Calculated properties

crystal  symmetry  functional  volume [Å³/atom]  lab value
trigonal CsPa2As3  P-3m1  PBE  30.0  -
rhombohedral GaRhO3  R-3  r²SCAN  10.2  -
rhombohedral BeAlBO4  R3  r²SCAN  8.6  -
Ni2FeTe2  P21/m  r²SCAN  18.6  -
tetragonal MnFeCo4Ge2  P4/mmm  r²SCAN  11.5  -
niobium iron antimonide half-Heusler  -  r2SCAN+rVV10  17.2  -
monoclinic Ca2RhSi2  C2/m  r²SCAN  20.5  -
cubic LaTbAl4  F-43m  r²SCAN  21.3  -
orthorhombic indium titanate  Pnma  r2SCANh  11.8  -
orthorhombic NbPSe  Immm  r²SCAN  17.6  volume 17.15 Å³/atom (diffraction)
cubic K3BiS3  P213  r2SCAN+rVV10  29.4  volume 30.13 Å³/atom (298 K, diffraction)
monoclinic Li2BaO2  C2/c  r²SCAN  13.9  -
CaSc2Se4  Pnma  r2SCAN+rVV10  23.5  -
cubic ThPa3  Pm-3m  PBE  26.7  -
cubic silver molybdate  -  r²SCAN  14.3  volume 14.45 Å³/atom (298 K, diffraction)
AgCuZnCl4  I-4  r²SCAN  23.8  -
beta-palladium hydride  -  r²SCAN  8.6  volume 8.52 Å³/atom (diffraction)
orthorhombic potassium tetrabromogallate  P212121  r2SCAN+rVV10  33.7  -
tetragonal Nb4N5  I4/m  r²SCAN  11.2  volume 11.28 Å³/atom (diffraction)
tetragonal Mg4RhPt  P4/mmm  r²SCAN  17.2  -
Y2Pd6H  Fm-3m  r²SCAN  15.4  -
RaNi2As2  I4/mmm  r²SCAN  21.1  -
Y2RuPd  Fm-3m  PBE  20.7  -
orthorhombic Ba2Bi2O5  Pmn21  r2SCAN+rVV10  17.7  -